Calculated properties

[DFT (PBEsol)] Pb2GaNbO6 (P4/mmm): V/N = 12.5 Å³/atom
[PET-MAD-S 1.6+D3(BJ) (machine-learned potential)] tetragonal Rb5PBr2 (P4/mmm): V/N = 50.4 Å³/atom
[PET-MAD-S 1.6 (machine-learned potential)] cubic TiBaO3, uniaxial [111] strain of +1%: V/N = 12.8 Å³/atom [observed: unstrained TiBaO3 (Pm-3m): volume 12.86 Å³/atom (diffraction)]
[PBE+U] Sr2CoBi2O6 (Cmmm): V/N = 15.8 Å³/atom
[DFT (PBEsol)] orthorhombic GaIn2SbAs2 (Imm2): V/N = 28.4 Å³/atom
[PET-OMat-S (machine-learned potential)] tetragonal Co6NbTa (P4/mmm): V/N = 12.1 Å³/atom
[DFT (PBE)] hexagonal Au2PtIr (P-6m2): V/N = 16.5 Å³/atom
[MACE-MPA-0 (machine-learned potential)] tetragonal InYN2 (P4/mmm): V/N = 14.0 Å³/atom
[PET-OMat-S (machine-learned potential)] TaGeSi (P3212): V/N = 15.6 Å³/atom
[SCAN] beta-GaNi: V/N = 11.8 Å³/atom [observed: volume 12.02 Å³/atom (diffraction)]
[rev-vdW-DF2] hexagonal TaMoTe4 (P-6m2): V/N = 26.1 Å³/atom
[DFT (PBE)] rhombohedral NbAlCa2S6 (R3): V/N = 23.8 Å³/atom
[GFN1-xTB (tight binding)] monoclinic Mo2S3Se (P2_1/m) (remark: doubtful: it relaxed to a cell whose proportions differ from the given one's by over 8%): V/N = 18.5 Å³/atom
[SevenNet-0+D3(BJ) (machine-learned potential)] trigonal Ga2InBiO6 (P-3m1): V/N = 12.6 Å³/atom
[PET-OMat-S (machine-learned potential)] Ta5Cr3Al2C6 (P3m1), -1.5% biaxial strain in the (0001) plane: V/N = 11.7 Å³/atom
[DFT (PBEsol)] tetragonal VCoSr2O6 (P4/mmm): V/N = 10.9 Å³/atom
[rVV10] cubic PtNa2H6 (Fm-3m), +1% biaxial strain parallel to (001): V/N = 10.8 Å³/atom
[SevenNet-l3i5 (machine-learned potential)] Ge2Bi2STe4 (Cm): V/N = 33.6 Å³/atom
[MACE-MPA-0 (machine-learned potential)] cubic Co7Ti4Ge6 (Im-3m): V/N = 13.2 Å³/atom
[DFT (LDA)] Mn2SnMoO7 (Cm), +2% biaxial strain in the (001) plane: V/N = 13.6 Å³/atom
[r²SCAN+D3(BJ)] trigonal Sn2W2S5Te3 (P3m1), +0.5% biaxial strain parallel to (0001): V/N = 22.9 Å³/atom
[DFT (LDA)] monoclinic Ti3ZrO8 (C2/m): V/N = 10.7 Å³/atom
[PET-OMAD-S (machine-learned potential)] rhombohedral InSc6N7 (R-3m): V/N = 11.3 Å³/atom
[DFT (PBE)] orthorhombic PbTi2Si (Pmn2_1): V/N = 18.9 Å³/atom
[DFT (PBEsol)] RuCoNiGe6 (P3m1): V/N = 15.5 Å³/atom
[PET-OMAD-S (machine-learned potential)] monoclinic Y5LaO9 (Cm): V/N = 14.0 Å³/atom
[MACE-MPA-0 (machine-learned potential)] Sr2ZrTiO6 (P4mm): V/N = 13.7 Å³/atom
[WC] trigonal SiGe (P3m1): V/N = 21.4 Å³/atom
[SevenNet-0 (machine-learned potential)] Pt3Bi2Se2 (I213), +2% uniaxial strain along [110]: V/N = 23.1 Å³/atom
[PET-OMAD-S (machine-learned potential)] tetragonal Al3Li3N2F6 (P-4m2), 8 GPa: V/N = 8.5 Å³/atom
[DFT (PBEsol)] orthorhombic CoMnF4 (Cmmm): V/N = 12.0 Å³/atom
[PET-MAD-S 1.6 (machine-learned potential)] spinel Co3O4, uniaxial [001] strain of +1.5%: V/N = 9.0 Å³/atom [observed: unstrained Co3O4 (Fd-3m): volume 9.37 Å³/atom (diffraction)]